Computed values

monoclinic Ba2TiO4, Ga_Ti defect, substituted fraction x = 1/4 by r2SCAN+rVV10 → calculated largest E_g near the Fermi energy 3.534 eV, calculated energy gap between occupied and unoccupied states 0.945 eV
Ba2HgPSb (P-1), V_Hg (q = 0) defect, periodic cell with 30 atoms by r2SCAN → calculated largest E_g near the Fermi energy 0.721 eV, calculated energy gap between occupied and unoccupied states 0.721 eV
Na2MnSiSe4 (P-4) by HSE06 → calculated largest E_g near the Fermi energy 3.097 eV, calculated energy gap between occupied and unoccupied states 3.097 eV, largest single-site spin moment (m_max) 4.462 μ_B
tetragonal scheelite BiVO4 (I41/a) by RS-DDH → calculated largest E_g near the Fermi energy 3.493 eV, calculated energy gap between occupied and unoccupied states 3.493 eV
Cd7Se2Te5 (R3m), Zn_Cd defect (site 4 of 7), substituted fraction x = 1/21 by r2SCAN+rVV10 → calculated largest E_g near the Fermi energy 0.623 eV, calculated energy gap between occupied and unoccupied states 0.623 eV; vs experimental value: Cd7Se2Te5 (alloy, F-43m): band gap = 1.39 eV (film, 295 K, band-edge)
Ga3Al3P5As (P2) by HISS → calculated largest E_g near the Fermi energy 2.450 eV, calculated energy gap between occupied and unoccupied states 2.450 eV
In3Al4P2As5 (P1) by HSE06 → calculated largest E_g near the Fermi energy 1.934 eV, calculated energy gap between occupied and unoccupied states 1.934 eV
AuO (P21/c) by r2SCAN → calculated largest E_g near the Fermi energy 0.299 eV, calculated energy gap between occupied and unoccupied states 0.299 eV
ZnIn2TiO6 (R3), O_i (q = 0) defect, periodic cell with 40 atoms by HSE06 → calculated largest E_g near the Fermi energy 4.128 eV, calculated energy gap between occupied and unoccupied states 4.128 eV
BiInO3 (Pnma), Ge substituting for Bi, 1 in 8 by r2SCAN → calculated largest E_g near the Fermi energy 1.270 eV, calculated energy gap between occupied and unoccupied states 1.270 eV
AgNCO (P2_1/m), Ge_C defect, 12.5% Ge doping by r2SCAN (remark: doubtful: the cells may differ in a second way, such as a distortion that only some of them made, so their differences needn't come from the stated change) → calculated largest E_g near the Fermi energy 2.233 eV, calculated energy gap between occupied and unoccupied states 2.233 eV
Mg2HfO4 (I4_1/amd), V_O (q = 0) defect, periodic cell with 28 atoms by HSE06 → calculated largest E_g near the Fermi energy 3.104 eV, calculated energy gap between occupied and unoccupied states 2.665 eV
KRuTeO6 (P312), V_O (q = 0) defect, periodic cell with 27 atoms by HSE06 (remark: not the ground state) → calculated largest E_g near the Fermi energy 1.935 eV, calculated energy gap between occupied and unoccupied states 1.935 eV, total spin magnetic moment of the cell 5 μ_B, largest single-site spin moment (m_max) 1.749 μ_B
Cd8Se3Te5 (Cm), Mn_Cd defect (site 5 of 5), substituted fraction x = 1/16 by PBEsol → calculated largest E_g near the Fermi energy 0.361 eV, calculated energy gap between occupied and unoccupied states 0.361 eV
monoclinic As2Se3, I_Se defect (site 2 of 3), substituted fraction x = 1/24 by rVV10 (remark: doubtful: the moment doesn't fit the electron count, so bands are partly filled on this k-mesh) → calculated largest E_g near the Fermi energy 0.524 eV, calculated energy gap between occupied and unoccupied states 0.000 eV; vs experimental value: undoped As2Se3 (P21/c): band gap = 1.85 eV
SiO2 (Ibam) by HSE06 → calculated largest E_g near the Fermi energy 7.518 eV, calculated energy gap between occupied and unoccupied states 7.518 eV; vs experimental value: SiO2 (quartz, P3121): band gap = 9.0 eV (approximate)
Sr2MnGe2O7 (P-421m) by DD-PBE0 → calculated largest E_g near the Fermi energy 4.496 eV, calculated energy gap between occupied and unoccupied states 4.496 eV, largest single-site spin moment (m_max) 4.275 μ_B; vs experimental value: band gap = 3.5 eV (powder, diffuse reflectance), ordered moment = 3.99 μB (for Mn, 2.5 K, neutron powder diffraction)
KB3H8 (P2_1/m), C_B defect (4-fold site), substituted fraction x = 1/12 by ωB97X → calculated largest E_g near the Fermi energy 8.029 eV, calculated energy gap between occupied and unoccupied states 8.029 eV, total spin magnetic moment of the cell 1 μ_B, largest single-site spin moment (m_max) 0.265 μ_B
zinc blende GaP, Re_Ga defect, substituted fraction x = 1/16 by DD-PBE0 → calculated largest E_g near the Fermi energy 1.261 eV, calculated energy gap between occupied and unoccupied states 1.261 eV; vs experimental value: undoped GaP (zinc blende, F-43m): band gap = 2.34 eV (10 K)
SnH2F2 (P21), Ga substituting for Sn, 1 in 6 by optPBE-vdW → calculated largest E_g near the Fermi energy 1.771 eV, calculated energy gap between occupied and unoccupied states 0.763 eV
K2PdF4 (P4/mmm), O substituting for F, 1 in 16 by PBEsol (remark: doubtful) → calculated largest E_g near the Fermi energy 1.211 eV
ilmenite-type MgSiO3, Be_Si defect, substituted fraction x = 1/14 by HSE06 → calculated largest E_g near the Fermi energy 5.798 eV, calculated energy gap between occupied and unoccupied states 1.197 eV, total spin magnetic moment of the cell 2 μ_B, largest single-site spin moment (m_max) 0.525 μ_B; vs experimental value: undoped MgSiO3 (enstatite, Pbca): band gap = 8.8 eV (300 K, normal-incidence specular reflectance)
PbSeO4 (P21/c), neutral O vacancy (site 3 of 4), 24-atom cell by HSE06 → calculated largest E_g near the Fermi energy 4.435 eV, calculated energy gap between occupied and unoccupied states 4.435 eV; vs experimental value: undoped PbSeO4 (P21/c): band gap = 4.3 eV (powder, diffuse reflectance)
In3GaSe2S2 (Pm) by r2SCANh → calculated largest E_g near the Fermi energy 1.529 eV, calculated energy gap between occupied and unoccupied states 1.529 eV
Cd2GeAs4 (Pnma), Al substituting for Ge, 1 in 4 by r2SCAN+rVV10+SOC (remark: doubtful: the k-points may have missed a band edge, or a crossing of bands) → calculated largest E_g near the Fermi energy 0.520 eV
GaAl3As4 (I-42m), Ga_Al (q = 0) defect (site 2 of 2), periodic cell with 32 atoms by TM (remark: doubtful) → calculated largest E_g near the Fermi energy 1.445 eV; vs experimental value: undoped Ga0.25Al0.75As (alloy, F-43m): band gap = 2.0 eV (300 K, indirect, Schottky barrier photoresponse)
Zr3GeO8 (Fmm2) by PBEsol → calculated largest E_g near the Fermi energy 4.037 eV, calculated energy gap between occupied and unoccupied states 4.037 eV
tilasite (CaMgAsO4F) by HISS → calculated largest E_g near the Fermi energy 7.439 eV, calculated energy gap between occupied and unoccupied states 7.439 eV
SeZn, B atom occupying a Zn lattice site, sublattice concentration 1/16 by r2SCAN+D3(BJ) → calculated largest E_g near the Fermi energy 1.817 eV, calculated energy gap between occupied and unoccupied states 0.000 eV; vs experimental value: undoped SeZn (zincblende, F-43m): band gap = 2.67 eV
MgHgSeTe (Pmm2), P_Te defect, substituted fraction x = 1/8 by AM05 → calculated largest E_g near the Fermi energy 0.466 eV, calculated energy gap between occupied and unoccupied states 0.000 eV
montroydite (HgO) (Pnma), Bi_Hg defect, 12.5% Bi doping by HSE06+D3(BJ) → calculated largest E_g near the Fermi energy 1.560 eV, calculated energy gap between occupied and unoccupied states 0.000 eV; vs experimental value: undoped HgO (Pnma): band gap = 2.2 eV (at an unstated temperature)
Zr2Se3Te (C2/m) by HSE06+D3(BJ) → calculated largest E_g near the Fermi energy 0.374 eV, calculated energy gap between occupied and unoccupied states 0.374 eV